Simulation summary

At the PET-MAD-S 1.6 (machine-learned potential) level, ordered NbTi3Si3.5Ge0.5 (space group Pmmm, No. 47) (under 2 GPa) shows a volume of 15 Å³/atom.
At the PBEsol level, In3P2Sb (space group I-4m2, No. 119) shows a volume of 28 Å³/atom.
At the PBEsol level, MnN2O6 (space group Pa-3, No. 205) shows a volume of 12 Å³/atom. Measurements on it find a volume of 11.85 Å³/atom (diffraction).
According to PBE, AlPtCu2 (space group P2/m) has a volume of 14 Å³/atom.
At the PET-MAD-S 1.6 (machine-learned potential) level, HfN (space group P6_3/mmc, No. 194) ((0001) plane strained biaxially by -3%) shows a volume of 11 Å³/atom. In the lab, unstrained HfN (Fm-3m) shows a volume of 11.53 Å³/atom (diffraction).
At the PBE level, double perovskite Ca3WO6 ((001) plane strained biaxially by +0.8%) shows a volume of 13 Å³/atom. In the lab, unstrained Ca3WO6 (P21/c) shows a volume of 12.91 Å³/atom (diffraction).
According to SCAN, ordered Sn0.25Si0.25Ge0.5 (space group R3m, No. 160) has a volume of 25 Å³/atom.
At the PBE level, CoNi2Si6 (space group Immm, No. 71) shows a volume of 13 Å³/atom.
According to MACE-MPA-0 (machine-learned potential), LiSbTe2 (space group Pnnm) has a volume of 29 Å³/atom.
According to r2SCAN, Ru3Pd2Ge2Si3 (space group Cmmm, No. 65) (under 4.5 GPa) has a volume of 13 Å³/atom.
At the PBEsol level, InGa3Al2N6 (space group Cm, No. 8) shows a volume of 12 Å³/atom.
According to rigid-ion Morse (force field), ScAlO3 (space group R-3, No. 148) (R3 chemical order, 57% hetero-pairs) has a volume of 10 Å³/atom. As measured, ScAlO3 (Pnma) has a volume of 9.30 Å³/atom (293 K, diffraction).
At the PBEsol level, AlBN2 (space group P3m1) shows a volume of 8 Å³/atom.
At the r²SCAN+D3(BJ) level, ordered In0.5Ga0.5S0.125Se0.875 (space group P3m1, No. 156) ((0001) plane strained biaxially by +0.75%) shows a volume of 27 Å³/atom.
According to PET-OMAD-S (machine-learned potential), WS3 (space group Pm-3m, No. 221) has a volume of 25 Å³/atom.
According to PBE, Li3SnC2 (space group Imm2, No. 44) has a volume of 17 Å³/atom.
At the PET-OMAD-S (machine-learned potential) level, Ta5WN6 (space group R3, No. 146) (under 6 GPa) shows a volume of 12 Å³/atom.
At the MACE-MPA-0 (machine-learned potential) level, WMn (space group Cmmm, No. 65) shows a volume of 14 Å³/atom.
According to PBE, TiNb2MoN4 (space group P3m1) (-1% biaxial strain in the (11-20) plane) has a volume of 10 Å³/atom.
At the SevenNet-0 (machine-learned potential) level, Ag2BiSb (space group P-6m2, No. 187) shows a volume of 25 Å³/atom.
According to PET-OMat-S (machine-learned potential), Hf4ZrCN4 (space group R3m, No. 160) (uniaxial strain ε = +1.2% along [1-100]) has a volume of 12 Å³/atom.
According to rigid-ion Morse (force field), Ba3ZrTi2O9 (space group P4mm) (remark: doubtful) has a volume of 14 Å³/atom.
At the PBEsol level, MgPdTe4 (space group P21/c) (+1% biaxial strain in the (010) plane) shows a volume of 27 Å³/atom.
At the PET-OMAD-S (machine-learned potential) level, Zn3MoN4 (space group P2_1, No. 4) shows a volume of 12 Å³/atom. When Zn3MoN4 (Pmn21) is measured, the volume is 12.33 Å³/atom (295 K, diffraction).